Crystal; Space group; Case; Theory; Calculated smallest direct gap [eV]; measured
S₂Se₂SnZr; P-4; -; LDA; 1.041; -
gamma-selenious anhydride; Pmc2₁; biaxially strained by -2% in the (001) plane; rev-vdW-DF2; 3.576; -
GeIn₂O₆Zn; R3; under uniaxial strain of -1.6% in the [0001] direction; r2SCAN; 2.262; -
defect chalcopyrite mercury indium selenide; -; -; PBEsol+D3; 0.490; band gap = 1.45 eV
BaAl2ZrO6; R32; at 6 GPa; LDA; 3.014; -
InN₄Sc₃; Imm2; lattice parameters set to GaSc₃N₄ values; HSE12s; 3.191; -
ZnBH5; C2/c; -; B3PW91; 4.153; -
lutetium orthotantalate; Cmc2₁; lattice parameters set to LaTaO₄ values; HSE06; 5.203; -